Calculated properties

compound	space group	case	experiment	functional	remark	V/N [Å³/atom]
tetragonal tantalum dioxyfluoride	P4₂/mmc, #131	external pressure of 1.5 GPa	-	PBE	-	15.3
orthorhombic HgAsNI₂	Amm2, #38	-	-	LDA	-	29.4
α-sodium disulfide	-	-	NaS (R-3m): volume 26.23 Å³/atom (diffraction)	PET-MAD-S 1.6 (machine-learned potential)	-	22.3
trigonal Al₂PAs	P3m1, #156	-	-	GFN1-xTB (tight binding)	-	21.5
monoclinic ZnHg₃Se₂TeS	Pm, #6	+1% isotropic strain within the (001) plane	-	MACE-MPA-0 (machine-learned potential)	-	29.9
trigonal Pb₃SSeTe	P3m1, #156	-	-	r²SCAN+rVV10	-	29.6
tetragonal YC2	I4/mmm	+1% biaxial strain in the (100) plane	unstrained YC2 (I4/mmm): volume 13.95 Å³/atom (diffraction)	PBE	-	14.2
monoclinic BiIn₂Ag₂	Cm, #8	-	-	PET-OMAD-S (machine-learned potential)	doubtful: it relaxed to a cell whose proportions differ from the given one's by over 8%	22.5
Ni3Sn3Sb	Cm	-	-	PET-OMat-S (machine-learned potential)	-	18.3
tetragonal HgTi₂N₂	P4mm, #99	external pressure of 10 GPa	-	PBEsol	-	14.6
orthorhombic In₃Al₃N₄P₂	Amm2, #38	-	-	PBE+D3(BJ)	-	16.1
orthorhombic Ti₃SrCa₂O₉	Amm2, #38	uniaxial strain ∥ [100]: -3%	-	PBEsol	-	11.5